Simulation summary

SnZnTe₂, 2D form; GGA-PBE; theoretical direct band gap: 1.232 eV
SnGeO₂ (space group P4/nmm), (001) biaxial strain, ε_∥ = +1.5%, ε_⊥ = 0; HSE06@PBE; theoretical direct band gap: 2.604 eV
ScGaAlN₃ (space group I4mm), (001) in-plane biaxial strain of -2%; HSE06 hybrid DFT; theoretical direct band gap: 1.926 eV
double perovskite Cs₂NaInF₆; PBE0; theoretical direct band gap: 8.653 eV
Ge₅Si₉ (space group C2), (001) biaxial strain, ε_∥ = +1.6%, ε_⊥ = 0; GGA-PBEsol; theoretical direct band gap: 0.850 eV
SnMgGe₂N₄ (space group Cm), (001) in-plane biaxial strain of +1.2%; GGA-PBEsol; theoretical direct band gap: 1.592 eV
orthorhombic La₂Ti₂O₇ (space group Cmc2₁), (010) biaxial strain, ε_∥ = -1.5%, ε_⊥ = 0; HSEsol; theoretical direct band gap: 4.478 eV; vs observed: unstrained La2Ti2O7 (P21): optical gap = 4.0 eV
Al₄P₂AsSb (space group Pmm2), +3% [001] uniaxial strain; PBE0@PBE; theoretical direct band gap: 1.968 eV
Pb2ZrTiO6 (space group P4/mmm); mBJ; theoretical direct band gap: 2.984 eV
anatase TiO₂ (space group I4₁/amd), -1% [110] uniaxial strain; GW (G0W0@PBEsol); theoretical direct band gap: 4.078 eV; vs observed: unstrained TiO2 (anatase, I41/amd): smallest direct gap = 3.5 eV
HfGe₂SiO₈ (space group C2/m); HSE06@PBE; theoretical direct band gap: 4.244 eV
K₂HF (space group P4/mmm), (110) in-plane biaxial strain of +3%; GW (G0W0@PBE); theoretical direct band gap: 7.189 eV
InGaAl₂N₄ (space group Pm), (001) in-plane biaxial strain of -1%; WC; theoretical direct band gap: 1.646 eV
H₂PbMoO₆ (space group R-3), using the H₂SnMoO₆ cell parameters; HSE06@PBE; theoretical direct band gap: 2.617 eV
Ga₄I₇ (space group R-3m), using the Ga₄Br₇ cell parameters; GGA-PBEsol; theoretical direct band gap: 0.609 eV
anatase HfO2 (space group I41/amd); GW (G0W0@PBE); theoretical direct band gap: 6.572 eV; vs observed: HfO2 (monoclinic, P21/c): smallest direct gap = 5.61 eV (powder, 300 K, diffuse reflectance)
In₂S₃ (space group R-3m), +1% [1-100] uniaxial strain; HSE06@PBE; theoretical direct band gap: 1.699 eV; vs observed: unstrained In2S3 (β, I41/amd): smallest direct gap = 2.03 eV (300 K, optical)
Ba₂SrSeO₆ (space group R-3), using the Ba₂SrTeO₆ cell parameters; HSE06@PBE; theoretical direct band gap: 3.900 eV
cubic double perovskite Ba₂YTaO₆, -1% [110] uniaxial strain; HSE06@PBE; theoretical direct band gap: 5.109 eV; vs observed: unstrained Ba2YTaO6 (Fm-3m): band gap = 4.6 eV (powder, diffuse reflectance)
cubic SrZrO3 (space group Pm-3m); LAK; theoretical direct band gap: 4.407 eV
SbScSe2Te (space group R3m); r²SCAN0; theoretical direct band gap: 1.339 eV
NaLiCu2Se2 (space group P4mm); GW (G0W0@PBE); theoretical direct band gap: 0.858 eV
LiAg₃H₄F₈ (space group R-3m); r2SCAN meta-GGA; theoretical direct band gap: 2.338 eV
ZrPtGe (space group F-43m); B3LYP; theoretical direct band gap: 2.833 eV